Calculated properties

Task: estimate the DFT (PBEsol) result for ClK2ORb (space group P4/mbm) (remark: without LO-TO splitting).
Answer: highest zone-center phonon 289 cm-1

Q: What does DFT (PBEsol) give for Mn2OsSi (space group F-43m) (remark: not the ground state; without LO-TO splitting)?
A: The highest zone-center phonon is 334 cm-1.

In experiments on Sb (R-3m), the highest zone-centre phonon is 149.8 cm⁻¹ (A7 (Sb-I), 300 K, Raman spectroscopy).
Task: estimate the optB88-vdW result for rhombohedral Sb (space group R-3m) (remark: without LO-TO splitting).
Answer: highest zone-center phonon 149 cm-1

Task: estimate the SevenNet-0 (machine-learned potential) result for AlMg2NbO6 (space group Fm-3m) (remark: without LO-TO splitting).
Answer: highest zone-center phonon 974 cm-1

Task: estimate the r2SCAN meta-GGA result for CdCsLiO2 (space group C2/m) (remark: without LO-TO splitting).
Answer: highest zone-center phonon 497 cm-1

Q: What does EAM (force field) give for Pt5W (space group P-62m) (remark: without LO-TO splitting)?
A: The highest zone-center phonon is 148 cm-1.

Task: estimate the SevenNet-0 (machine-learned potential) result for BiCdCs (space group P4/nmm) (+5.4% shear strain between [100] and [001]) (remark: without LO-TO splitting).
Answer: highest zone-center phonon 100 cm-1

When MgO3Ti (R-3) is measured, the highest zone-centre phonon is 714 cm⁻¹ (powder, 293 K, Raman spectroscopy).
Q: What does DFT (PBEsol) give for LiNbO3-type MgO3Ti (remark: without LO-TO splitting)?
A: The highest zone-center phonon is 782 cm-1.

Q: What does r2SCAN meta-GGA give for C5GeSi4 (space group I-4m2) (remark: without LO-TO splitting)?
A: The highest zone-center phonon is 931 cm-1.

Task: estimate the HSE06 hybrid DFT result for MoB (space group I41/amd) (+1.6% biaxial strain in the (100) plane, other dimensions held) (remark: without LO-TO splitting).
Answer: highest zone-center phonon 671 cm-1

Task: estimate the DFT (PBEsol) result for CHf4N3 (space group I4/mmm) (remark: without LO-TO splitting).
Answer: highest zone-center phonon 610 cm-1

When unstrained C2CaMgO6 (R-3) is measured, the highest zone-centre phonon is 1441 cm⁻¹ (295 K, Raman).
Task: estimate the DFT (PBEsol) result for dolomite C2CaMgO6 (+1.5% uniaxial strain along [0001]) (remark: without LO-TO splitting).
Answer: highest zone-center phonon 1439 cm-1

Task: estimate the r2SCAN meta-GGA result for Ag3AlGa2O6 (space group C2/m) (+2% uniaxial strain along [001], other dimensions held) (remark: without LO-TO splitting).
Answer: highest zone-center phonon 653 cm-1

Q: What does r2SCAN meta-GGA give for RbHgScF6 (space group P312) (-2.4% uniaxial strain along [11-20]) (remark: without LO-TO splitting)?
A: The highest zone-center phonon is 479 cm-1.

Task: estimate the PET-MAD-S 1.6+D3(BJ) (machine-learned potential) result for GaInTe3 (space group Cmc21) (+3% uniaxial strain along [100]) (remark: without LO-TO splitting).
Answer: highest zone-center phonon 229 cm-1

Q: What does HSE06 hybrid DFT give for Ba2PbF6 (space group Immm) (+0.8% biaxial strain in the (010) plane) (remark: without LO-TO splitting)?
A: The highest zone-center phonon is 305 cm-1.

Task: estimate the DFT (PBEsol) result for SnSr4Te5 (space group I4/mmm) (+0.75% uniaxial strain along [001]) (remark: without LO-TO splitting).
Answer: highest zone-center phonon 136 cm-1

Task: estimate the DFT (PBEsol) result for Cs2GeF2Cl4 (space group I4/mmm) (at 3 GPa) (remark: without LO-TO splitting).
Answer: highest zone-center phonon 550 cm-1

Q: What does DFT (PBEsol) give for CaPb4Se3S2 (space group Cm) (remark: without LO-TO splitting)?
A: The highest zone-center phonon is 207 cm-1.

Q: What does DFT (PBEsol) give for AlN6Sc5 (space group P2/m) (remark: without LO-TO splitting)?
A: The highest zone-center phonon is 680 cm-1.

Task: estimate the r2SCAN meta-GGA result for Al2In4P3Sb3 (space group P3m1) (remark: without LO-TO splitting).
Answer: highest zone-center phonon 426 cm-1

Q: What does r2SCAN meta-GGA give for CsIrTe2 (space group R-3m) (+2.25% uniaxial strain along [0001], other dimensions held) (remark: without LO-TO splitting)?
A: The highest zone-center phonon is 170 cm-1.

Task: estimate the HSE06 hybrid DFT result for Zr2Ru (space group P-3m1) (on the lattice of Ta2Ru) (remark: without LO-TO splitting).
Answer: highest zone-center phonon 247 cm-1

Q: What does rVV10 give for Pt3VSe2Te6 (space group P3m1) (remark: without LO-TO splitting)?
A: The highest zone-center phonon is 251 cm-1.

Q: What does HISS give for Al3BN2P2 (space group P-4m2) (+2.4% biaxial strain in the (001) plane, other dimensions held) (remark: without LO-TO splitting)?
A: The highest zone-center phonon is 738 cm-1.

Experimentally, MoSe2 (monolayer, P63/mmc) has a highest zone-centre phonon of 355.1 cm⁻¹ (monolayer, 4 K, near-resonant Raman).
Q: What does HSE06+D3 give for 3R-MoSe2 (-2% uniaxial strain along [11-20]) (remark: without LO-TO splitting)?
A: The highest zone-center phonon is 373 cm-1.

Task: estimate the DFT (PBEsol) result for AuBiSn (space group F-43m) (remark: without LO-TO splitting).
Answer: highest zone-center phonon 96 cm-1

Q: What does r2SCAN meta-GGA give for B2V (space group R-3m) (-1.6% uniaxial strain along [0001]) (remark: without LO-TO splitting)?
A: The highest zone-center phonon is 983 cm-1.

Q: What does r2SCAN meta-GGA give for Cd2SSe (space group I41/amd) (-1.5% biaxial strain in the (001) plane) (remark: without LO-TO splitting)?
A: The highest zone-center phonon is 232 cm-1.

Q: What does DFT (PBEsol) give for O6PbSrW (space group P312) (remark: without LO-TO splitting)?
A: The highest zone-center phonon is 751 cm-1.

Q: What does rVV10 give for CdPSb (space group P3m1) (remark: without LO-TO splitting)?
A: The highest zone-center phonon is 218 cm-1.

Task: estimate the HSE06 hybrid DFT result for GaNiRuSc (space group F-43m) (remark: without LO-TO splitting).
Answer: highest zone-center phonon 277 cm-1